Within PBEsol, PdPtTe2 in Pmmm is found to have an average volume per atom of 26.3 Å3/atom.
Within PBEsol, trigonal yttrium oxyfluoride is found to have an average volume per atom of 12.9 Å3/atom. When YOF (R-3m) is measured, the volume is 13.10 Å³/atom (diffraction).
Within r2SCAN, BaIn2O2 in I41/amd is found to have an average volume per atom of 23.5 Å3/atom.
Within PBEsol, ordered Sc0.5Al0.5N in P2/m is found to have an average volume per atom of 9.8 Å3/atom.